ordered MgS0.5Te0.5 (space group R3m) was studied in HSE06@PBE, where its calculated minimum direct band gap equals 2.228 eV.
Within hybrid DFT (HSE06), cubic CdS (space group F-43m) is found to have a calculated minimum direct band gap of 1.735 eV. When it is measured, the band gap is 2.46 eV (zincblende, 298 K).
Within GW (G0W0@PBE), ordered W0.5Mo0.5Te2 (space group P-6m2) is found to have a calculated minimum direct band gap of 1.259 eV.
α-LiH2N (-4.5% biaxial strain in (110), no Poisson relaxation) was studied in DFT-PBEsol, where its calculated minimum direct band gap equals 3.791 eV.
A 2D form of HfS3 was studied in hybrid DFT (HSE06), where its calculated minimum direct band gap equals 2.001 eV.
Within hybrid DFT (HSE06), stishovite (SiO2) (space group P42/mnm) (at 6 GPa) is found to have a calculated minimum direct band gap of 7.538 eV. Measurements on SiO2 (P42/mnm) at ambient pressure find an optical gap of 8.75 eV (single crystal, 290 K, optical absorption threshold).
GeTi3O8 (space group C2) was studied in hybrid DFT (HSE06), where its calculated minimum direct band gap equals 5.149 eV.
Within HSE06@PBE, ordered Cd0.75Zn0.25Se (space group Cm) is found to have a calculated minimum direct band gap of 1.562 eV.
ordered Hf0.5Ti0.5O2 (space group P2/c) (under uniaxial strain of +1% in the [001] direction) was studied in DFT-PBE, where its calculated minimum direct band gap equals 3.055 eV.
Within DFT-PBE, Ba2ZrSnO6 (space group Fm-3m) (uniaxial [111] strain of +1.5%, laterally clamped) is found to have a calculated minimum direct band gap of 3.627 eV. In the lab, unstrained BaZr0.5Sn0.5O3 (alloy, Pm-3m) shows a band gap of 4.2 eV (UV-vis diffuse reflectance at room temperature).
antifluorite Rb2S was studied in PBEsol+D3(BJ), where its calculated minimum direct band gap equals 2.431 eV.
Within hybrid DFT (HSE06), BaSc2TiO6 (space group Imm2) is found to have a calculated minimum direct band gap of 4.643 eV.
zinc-blende AlP was studied in WC, where its calculated minimum direct band gap equals 2.971 eV. In experiments on AlP (F-43m), the smallest direct gap is 3.56 eV (300 K).
A 2D form of PtSSe (in-plane strain: +2.4%, biaxial) was studied in DFT (LDA), where its calculated minimum direct band gap equals 1.414 eV.
chalcopyrite NaPN2 (space group I-42d) was studied in DFT-PBEsol, where its calculated minimum direct band gap equals 4.783 eV.
GaAl2As3 (space group P3m1) was studied in r2SCAN+D3(BJ), where its calculated minimum direct band gap equals 1.678 eV.
Within HSE06@PBE, In6WO12 (space group R-3) (under uniaxial strain of -1% in the [1-100] direction) is found to have a calculated minimum direct band gap of 3.662 eV.
Within hybrid DFT (HSE06), Ge2SiN4 (space group I-42d) is found to have a calculated minimum direct band gap of 3.979 eV.
ordered Hf0.5Zr0.5O2 (space group P-4m2) (under biaxial strain of -0.8% in the (110) plane) was studied in PBE0@PBE, where its calculated minimum direct band gap equals 7.065 eV.
CsNiCl3-type CsCdBr3 (under uniaxial strain of +2% in the [11-20] direction) was studied in DFT-PBE, where its calculated minimum direct band gap equals 2.901 eV. Experimentally, unstrained CsCdBr3 (P63/mmc) has an optical gap of 4.1 eV (experimental value quoted from earlier work).
Within hybrid DFT (HSE06), TiO2-B is found to have a calculated minimum direct band gap of 4.468 eV. As measured, TiO2 (anatase, I41/amd) has a smallest direct gap of 3.5 eV.
Within DFT (LDA), Cs2ZnS2 (space group Ibam) (+3% biaxial strain in the (001) plane) is found to have a calculated minimum direct band gap of 2.624 eV.
Within DFT-PBE, Sc2In2AlN5 (space group R3m) (+1.6% biaxial strain in the (0001) plane) is found to have a calculated minimum direct band gap of 1.675 eV.
Within GW (G0W0@PBE), WZ InP is found to have a calculated minimum direct band gap of 0.964 eV. As measured, InP (P63mc) has a band gap of 1.42 eV (nanostructure, 300 K, photoluminescence).
MgZn3O4 (space group Amm2) was studied in DFT (LDA), where its calculated minimum direct band gap equals 1.215 eV. Measurements on Mg0.25Zn0.75O (alloy, wurtzite, P63mc) find a band gap of 3.8 eV (film, 300 K, optical absorption).
Within DFT-PBE, NaMnAs (space group P4/nmm) is found to have a calculated minimum direct band gap of 0.512 eV.
Within RPBE, a sheet of Hf4Se3S5 (+1.2% biaxial strain in its plane) is found to have a calculated minimum direct band gap of 0.906 eV.
Within DFT-PBE, SrTiO3 (space group Amm2) is found to have a calculated minimum direct band gap of 2.313 eV. In the lab, SrTiO3 (cubic perovskite, Pm-3m) shows a smallest direct gap of 3.75 eV.
Within AM05, BaAlGaO3F2 (space group P-62c) is found to have a calculated minimum direct band gap of 4.108 eV.
InGa2AlO6 (space group R3) was studied in PBE0@PBE, where its calculated minimum direct band gap equals 4.862 eV.
Within DFT-PBE, YInAl2O6 (space group R32) (fixed LaYAl2O6 cell) is found to have a calculated minimum direct band gap of 1.952 eV.
SnGe3SSe3 (space group Pm) was studied in rev-vdW-DF2, where its calculated minimum direct band gap equals 0.803 eV.